DFT results

* SrNiCuSi (space group P-6m2): DFT (PBEsol) calculated VBM–CBM gap 0.0 eV
* CdZn3Te2S2 (space group Amm2): DFT (PBEsol) longitudinal wave velocity of the polycrystalline aggregate 4.098 km s⁻¹, transverse wave speed c_T in a polycrystalline solid 2.100 km s⁻¹, θ_D from the mean sound velocity 240.5 K
* SnAgGe (space group F-43m): DFT (PBEsol) electronic density of states near the Fermi level (within about 0.2 eV) 0.560 states/eV per atom, elastic constant C11 85.85 GPa, elastic constant C12 68.68 GPa, elastic constant C44 -9.07 GPa
* RbMgAgTe2 (space group I-4m2): r2SCAN meta-GGA lowest zone-center optical phonon frequency (negative if imaginary) 44.49 cm^-1, Tr(κ_L)/3 at 300 K 0.646 W m-1 K-1, lattice thermal conductivity perpendicular to the c axis at 300 K 0.791 W m-1 K-1, c-axis lattice thermal conductivity at 300 K 0.356 W m-1 K-1, orientation-averaged phonon thermal conductivity at 300 K for isotopically pure material 0.654 W m-1 K-1
* ilmenite NaNbO3: HSE06 hybrid DFT average volume per atom 13 Å3/atom [experiment: volume 12.83 Å³/atom (diffraction)]
* Ni3AgN (space group Pm-3m), -1.5% biaxial strain in the (001) plane: HSE06 hybrid DFT lowest zone-center optical phonon frequency (negative if imaginary) 150.5 cm^-1
* La6As2SbBi2P (space group C2/m): DFT (PBEsol) enthalpy of formation -1.3 eV per atom
* RuAl (space group P2/m): r²SCAN+SOC electronic density of states near the Fermi level (within about 0.2 eV) 0.493 states/eV per atom